| Crystal | Symmetry | System | Method | Cell volume per atom [Å^3/atom] | expt. |
|---|---|---|---|---|---|
| orthorhombic O4 Ta1 Ti1 | Cmmm | (100) plane strained biaxially by -0.5% | SevenNet-0 (machine-learned potential) | 11 | - |
| hexagonal In1 P1 | P-6m2 | - | GFN1-xTB (tight binding) | 21 | In1 P1 (F-43m): volume 25.03 Å³/atom (diffraction) |
| trigonal N2 Ta1 Ti1 | P3m1 | (0001) plane strained biaxially by +2.4% | PET-MAD-S 1.6 (machine-learned potential) | 13 | - |
| monoclinic C3 Si5 | Pm | -1% strain applied along the [100] axis | DFT (r2SCAN) | 13 | - |